r2SCAN predicts that CePtSi [P6_3/mmc] has a volume of 21.2 Å³/atom. r²SCAN+rVV10 gives AgBaTeF [P4/nmm] a volume of 24.5 Å³/atom. r²SCAN+rVV10 predicts that Rb2MnOsH6 [P-3m1] has a volume of 15.8 Å³/atom. HSE06 predicts that Si2O3(SO4) [I-4c2] has a volume of 16.2 Å³/atom. rev-vdW-DF2 predicts that MgCl2·H2O [P2_1] has a volume of 15.1 Å³/atom. r2SCAN predicts that ScAuIn [P-62m] (no spin) has a volume of 20.4 Å³/atom. r2SCAN gives CsTaS3 [P63mc] a volume of 28.8 Å³/atom. r²SCAN+rVV10 gives TlBF4 [C2/c] a volume of 14.3 Å³/atom. In experiments on TlBF4 (Pnma), the volume is 16.17 Å³/atom (diffraction). r²SCAN+U predicts that C2/c clinoferrosilite (FeSiO3) has a volume of 10.8 Å³/atom. In experiments on FeSiO3 (Pbca), the volume is 10.94 Å³/atom (diffraction). r²SCAN+U predicts that Ba14Mn14WO31 [F23] has a volume of 18.5 Å³/atom. r²SCAN+rVV10 gives LaAgAs2 [Imm2] a volume of 22.5 Å³/atom. r²SCAN+U predicts that FeTiSbO6 [R3] has a volume of 11.5 Å³/atom. r2SCAN predicts that CsCa(OH)3 [R3c] has a volume of 13.4 Å³/atom. PBE gives YSc7Rh2 [Pc] a volume of 23.0 Å³/atom. r2SCAN gives Ca2AlSbO6 [R3] a volume of 12.2 Å³/atom. r²SCAN+U gives V(P2)(PO4) [P4/n] a volume of 17.8 Å³/atom. r²SCAN+rVV10 gives NaFeSe2 [C2/c] a volume of 23.8 Å³/atom. r²SCAN+rVV10 gives Rb2AcSe2 [R-3m] a volume of 44.9 Å³/atom. r2SCAN gives MgH2 [P6_3/mmc] a volume of 8.9 Å³/atom. Experiment gives MgH2 (P42/mnm) a volume of 10.27 Å³/atom (diffraction). r2SCAN predicts that La2MgZrO6 [Fm-3m] has a volume of 13.0 Å³/atom. PBE+U gives CoFeO3 [R3c] a volume of 9.6 Å³/atom. PBE gives PaB12 [Fm-3m] a volume of 8.1 Å³/atom. r2SCAN gives V2O3 [C2/c] a volume of 9.9 Å³/atom. When it is measured, the volume is 10.01 Å³/atom (diffraction). HSE06 gives LiPO3 [P2_12_12_1] a volume of 12.8 Å³/atom. As measured, LiPO3 (P21/c) has a volume of 11.91 Å³/atom (diffraction).